We ran DFT (PBEsol) on an orthorhombic HgSSeZn(110) slab (No. 17) (d_slab = 8.1 Å) and found that its computed smallest direct gap is 1.299 eV.

When trigonal MgS4Zn3 (No. 156) is calculated with r2SCANh, the computed widest gap near the Fermi level is 3.455 eV and the computed gap between filled and empty levels is 3.455 eV. In the lab, Zn0.75Mg0.25S (alloy, P63mc) shows a band gap of 3.95 eV (film, 300 K, optical transmission).

When Te replacing Sb (Te(Sb)) in orthorhombic Al8As6PSb (No. 25) (1-in-4 replacement) is calculated with DFT-LDA, the computed widest gap near the Fermi level is 1.006 eV and the computed gap between filled and empty levels is 0.000 eV.

We ran r2SCAN+rVV10 on ZrSnSe4 (Imm2) and found that its formation energy is -1.0 eV/atom.

When a tetragonal AlMo4Nb5(110) slab (No. 123) (d_slab = 9.1 Å) is calculated with r2SCAN meta-GGA, the mean distance to the nearest neighbour is 2.685 Å, the distance between the film's outermost nuclei is 7.749 Å and the shortest distance between two atoms is 2.613 Å.

We ran HSE06 hybrid DFT on Bi replacing Sn (Bi(Sn)) (site 3 of 3) in orthorhombic AgCa2Sn4Zn3 (No. 21) (1-in-12 replacement) (remark: doubtful: it includes the strain energy of another functional's geometry) and found that its substitution energy is 0.1 eV.

When a trigonal Al2MoN4W(11-20) slab (No. 156) (d_slab = 7.5 Å) is calculated with PBEsol+DMFT, the largest lasting moment of a d shell in the paramagnet is 0.130 μB, the largest instantaneous moment of a d shell is 1.749 μB and the mass enhancement of the quasiparticles is 1.083.

When Bi replacing Ga (Bi(Ga)) in wurtzite AsGa (No. 186) (1-in-18 replacement) is calculated with AM05 (remark: doubtful: it includes the strain energy of another functional's geometry), the substitution energy is 2.0 eV.

We ran DFT (PBEsol) on a neutral Co vacancy (V(Co)) in a sheet of ClCoF (36-atom supercell) and found that its height between the outermost atoms is 3.195 Å, its mean outward shift of the defect site's first shell of neighbours is 0.103 Å and its largest shift of a host atom is 0.327 Å.

When the (010) surface of Zn4SSe3 (Cm) (3.9 Å film) is calculated with HSE06 hybrid DFT, the electron affinity is 3.0 eV.

When a neutral Ge vacancy (next to 1 Ge and 4 Ru) in La2Ru3RhGe4 (P-4m2) (30-atom cell, from the pure elements) is calculated with DFT (PBEsol), the formation energy is 4.1 eV.

When a (100) slab of AlAsB2P2 (about 9 Å thick, orientation given in the ordered crystal's axes, with antimony in place of the outermost arsenic) is calculated with DFT (PBEsol), the mean distance to the nearest neighbour is 2.052 Å, the height between the outermost atoms is 7.664 Å and the distance from a replaced site to the nearest atom of the rest of the film is 2.205 Å.

We ran r2SCAN-L on Bi replacing Ta (Bi(Ta)) in trigonal Si2Ta (No. 151) (1-in-9 replacement) and found that its substitution energy is 6.4 eV.

When a tetragonal GaLa2Pd(110) slab (No. 123) (d_slab = 10.3 Å) is calculated with r2SCAN meta-GGA, the work function is 2.7 eV.

When Sc replacing Y (Sc(Y)) in cubic B6Y (No. 221) (1-in-4 replacement) is calculated with HSE06 hybrid DFT (remark: doubtful: it includes the strain energy of another functional's geometry), the substitution energy is 1.2 eV.

We ran HSE06 hybrid DFT on a monoclinic NaNiO2(010) slab (No. 14) (d_slab = 4.5 Å) and found that its largest spin moment on one atom is 1.330 μB.